DFT results

Task: estimate the mTASK result for AlMnF5 (Immm, No. 71) ((100) biaxial strain, ε = +1.6%).
Answer: largest single-site spin moment (m_max) 4.760 Bohr magnetons
As measured, unstrained AlMnF5 (phase not stated) has an ordered moment of 4.05 μB (for Mn, 1.2 K).

Q: What does HSE give for CsGaGeBrCl5 (P1)?
A: The calculated minimum vertical band gap is 4.078 eV.

Q: What does HSE06+D3(BJ) give for MoNb3S8 (R3m, No. 160) ((0001) biaxial strain, ε = -1.5%)?
A: The DOS near EF (about ±0.4 eV) is 0.431 states/eV per atom, the E(ε) − E(0) is 7.358 meV/atom and the mean in-plane stress σ∥ (positive = tensile) is -4.606 GPa.

Q: What does GGA-PBEsol give for BaP2O6 (P-31m, No. 162)?
A: The cell volume per atom is 11.7 Å³/atom.
In experiments on BaP2O6 (P212121), the volume is 14.08 Å³/atom (diffraction).

Q: What does WC give for Al3Fe2 (P-3m1, No. 164) (at the lattice parameters of Fe2Ga3)?
A: The magnetic moment is 0.70 μB/atom.

Task: estimate the HISS result for Ti3ZrS7Se (P3m1, No. 156) (at the lattice parameters of ZrSn3S7Se).
Answer: calculated band gap 1.17 eV

Task: estimate the GGA-PBEsol result for CaAl2S4 (Cccm).
Answer: electron band mass 0.80 m_e

Task: estimate the WC result for Zn2Ge (Fm-3m, No. 225).
Answer: lowest zone-centre optic mode frequency (negative when imaginary) 160.6 1/cm

Task: estimate the r²SCAN result for V6Zn2C (I4/mmm).
Answer: bulk modulus B 193 GPa

Q: What does MS2 give for YNaSeTe (R3m, No. 160)?
A: The calculated minimum vertical band gap is 2.482 eV.

Task: estimate the HSE result for NiW2 (Cmmm, No. 65) (at the lattice parameters of W2Mo).
Answer: DOS near EF (about ±0.2 eV) 0.589 states/eV per atom

Q: What does PET-OMat-S (machine-learned potential) give for IrWNbO9 (P3m1, No. 156)?
A: The bulk modulus B is 197 GPa.

Q: What does AFQMC give for CdGeN2 (I-42d, No. 122)?
A: The atomisation energy per atom is 3.822 eV/atom.

Q: What does MACE-MPA-0 (machine-learned potential) give for Ti4W3Ta2 (P-3m1, No. 164)?
A: The polycrystalline shear modulus in the Voigt-Reuss-Hill approximation is 30.48 GPa, the Hill-averaged Young's modulus is 85.60 GPa, the c11 is 193.5 GPa, the c12 is 126.2 GPa, the c13 is 122.1 GPa and the c33 is 215.1 GPa.

Q: What does PBEsol+SOC give for RuLaSrBaO6 (R3, No. 146) (remark: not the ground state)?
A: The magnetic moment is 0.30 μB/atom.

Task: estimate the PET-MAD-S 1.6 (machine-learned potential) result for AlGa4N3Sb2 (R3m, No. 160).
Answer: enthalpy of formation -0.41 eV/atom

Q: What does GGA-PBEsol give for InAuMg2 (Cmmm, No. 65)?
A: The enthalpy of formation is -0.31 eV/atom.

Task: estimate the r²SCAN result for ZnPb3SeTe3 (Cm, No. 8) (remark: doubtful).
Answer: static k value 32.5

Q: What does r2SCAN+SOC give for GaAlIn2P3As (Cm, No. 8)?
A: The cell volume per atom is 23.5 Å³/atom.

Q: What does rev-vdW-DF2 give for Zr6PtSb2 (P-62m)?
A: The DOS near EF (about ±0.4 eV) is 0.765 states/eV per atom.

Task: estimate the HSE result for ZnNiCoSc3 (I4/mmm, No. 139) (remark: doubtful: the cells may be in different spin or electronic states, so their differences needn't come from the stated change).
Answer: cell volume per atom 16.4 Å³/atom

Task: estimate the GGA-PBEsol result for ScSeCl (F-43m, No. 216).
Answer: cell volume per atom 21.9 Å³/atom

Q: What does r²SCAN give for TaYO4 (I-4m2, No. 119) (remark: doubtful)?
A: The electron band mass is 0.52 m_e.

Task: estimate the r²SCAN result for Mg4CsP2As (P4/mmm, No. 123).
Answer: hole effective mass (harmonic mean over directions) 1.207 m_e

Q: What does MS-PBEl give for Os4Si3Ge (R3, No. 146)?
A: The calculated minimum vertical band gap is 0.546 eV.

Q: What does r2SCAN+SOC give for ZrTa2N3 (P63/mmc, No. 194)?
A: The enthalpy of formation is -1.18 eV/atom.

Q: What does r2SCAN+SOC give for Ni6VTa (Cmmm, No. 65)?
A: The DOS near EF (about ±0.2 eV) is 0.525 states/eV per atom.

Q: What does N12-SX give for Ge3Si (P3m1) (-2% biaxial strain in the (0001) plane)?
A: The calculated band gap is 0.79 eV.

Task: estimate the PET-OMat-S (machine-learned potential) result for B2Al2NAs2P (P1, No. 1).
Answer: cell volume per atom 14.5 Å³/atom

Task: estimate the HSE result for In2SeBr2Cl2 (Fmmm).
Answer: calculated band gap 2.21 eV

Task: estimate the r²SCAN result for B6N2P2SbAs (P1) (remark: without LO-TO splitting).
Answer: top zone-centre optical mode 1318 1/cm

Q: What does vdW-DF2 give for SnMgN2 (Cm, No. 8)?
A: The lowest zone-centre optic mode frequency (negative when imaginary) is 101.3 1/cm.